Calculated properties

At the HSE06@PBE level, α-mercurous molybdate (+2.4% uniaxial deformation along [001], cell otherwise fixed) (remark: doubtful: the k-points may have missed a band edge, or a crossing of bands) shows a theoretical band gap of 2.61 eV.

In experiments on unstrained RuAl (Pm-3m), the band gap is 0 eV (metallic, no gap). According to revPBE, CsCl-type ruthenium aluminide (fixed RuGa cell) has a theoretical band gap of 0.00 eV.

According to HSE06@PBE, ilmenite-type ZnGeO3 (R-3) (+1% biaxial strain in the (10-10) plane) has a theoretical band gap of 3.78 eV.

Experiment gives Mg0.25Zn0.75O (alloy, wurtzite, P63mc) a band gap of 3.8 eV (film, 300 K, optical absorption). According to LDA, Zn3MgO4 (Amm2) has a theoretical band gap of 1.21 eV.